DFT results

As measured, Hf3Ni2Si3 (Cmcm) has a volume of 15.35 Å³/atom (diffraction). PET-OMat-S (machine-learned potential) gives Hf$_3$Ni$_2$Si$_3$ in Cmcm a volume of 15.3 Å³/atom. GGA-PBE predicts that Ti5Nb in Pmmm (+2.4% biaxial strain in the (010) plane) has a volume of 17.5 Å³/atom. Experimentally, CaCO3 (R-3c) has a volume of 12.25 Å³/atom (297 K, diffraction). PET-MAD-S 1.6 (machine-learned potential) predicts that calcite CaCO$_3$ in R$\bar{3}$c has a volume of 12.3 Å³/atom. GGA-PBE predicts that RuNiCu2 in Pmm2 has a volume of 12.3 Å³/atom. GGA-PBE predicts that Mg$_2$Cd$_2$Se$_3$Te in Cm (+2.4% (001) biaxial strain) has a volume of 30.5 Å³/atom. PBE+D3(BJ) predicts that AlB$_2$P$_3$ in P3m1 has a volume of 15.2 Å³/atom. GGA-PBEsol gives Ba2LaAg5Se6 in C2/m a volume of 25.3 Å³/atom. GGA-PBE gives GeSi$_6$C$_6$Sn in R3m (uniaxial strain ∥ [11$\bar{2}$0]: -1%) a volume of 12.4 Å³/atom. GGA-PBE gives Y$_3$Mn$_{13}$B$_2$ in C222 a volume of 13.7 Å³/atom. PBE+D3(BJ) gives V$_2$SSe$_2$ in P$\bar{3}$m1 (under 2 GPa) a volume of 20.4 Å³/atom. Experimentally, LiNbO3 (R3c) has a volume of 10.61 Å³/atom (293 K, diffraction). SevenNet-l3i5 (machine-learned potential) gives LiNbO$_3$ in R3m a volume of 13.0 Å³/atom. DFT-LDA gives BiSbS3 in R3m a volume of 23.5 Å³/atom.